First-principles data

## rhombohedral Ca3InFeO6 [R-3c, rhombohedral]
PBE+U results
maximum spin magnetic moment on a single atom: 4.240 μ_B

## orthorhombic Cr2OSI2 [Pmm2, orthorhombic]
TPSS results
maximum spin magnetic moment on a single atom: 3.003 μ_B

## Cs2NiAuF6 [Fm-3m]
PBEsol results
maximum spin magnetic moment on a single atom: 1.072 μ_B

## triclinic SrMn2Si2O8 [P1, triclinic]
r²SCAN results
maximum spin magnetic moment on a single atom: 3.730 μ_B

## orthorhombic PdNi [Pmmn, orthorhombic], ferromagnetic (010) planes stacked antiferromagnetically
LDA results
maximum spin magnetic moment on a single atom: 0.000 μ_B
total energy relative to the FM-initialised calculation: 50.55 meV per Ni atom

## orthorhombic HfTi2VO8 [Cmmm, orthorhombic]
LDA results
maximum spin magnetic moment on a single atom: 0.801 μ_B

## ZnMn2O4 [Imma], +1% biaxial strain in the (001) plane
PBE results
maximum spin magnetic moment on a single atom: 4.081 μ_B

## orthorhombic Y3Co6Sb5 [Pmmn, orthorhombic]
PBE results
maximum spin magnetic moment on a single atom: 1.240 μ_B

## Pb3Cr2Ge4O14 [P1]
PBE+U results
maximum spin magnetic moment on a single atom: 2.890 μ_B

## orthorhombic VW2NbS8 [Pmm2, orthorhombic], uniaxial strain ε = +1% along [100]
PBE+D3(BJ) results
remark: doubtful
maximum spin magnetic moment on a single atom: 0.819 μ_B

## orthorhombic Fe2SiO4 [Fmm2, orthorhombic]
PBE results
maximum spin magnetic moment on a single atom: 3.407 μ_B
measured: Fe2SiO4 (Pnma): ordered moment = 4.4 μB (single crystal, for Fe, single-crystal neutron diffraction)

## orthorhombic MgMn3F8 [Immm, orthorhombic]
r²SCAN results
maximum spin magnetic moment on a single atom: 4.293 μ_B

## NiSO4 [Cmcm]
LDA results
maximum spin magnetic moment on a single atom: 1.602 μ_B
measured: ordered moment = 2.1 μB (CrVO4 type, for Ni, neutron diffraction)

## tetragonal Rb4CuMnF8 [I4/mcm, tetragonal]
PBE+U results
maximum spin magnetic moment on a single atom: 4.680 μ_B

## V2Cr2O5F7 [C2]
PBE+U results
maximum spin magnetic moment on a single atom: 2.700 μ_B

## CuFeSn2O6 [R3]
HSE06 results
maximum spin magnetic moment on a single atom: 4.054 μ_B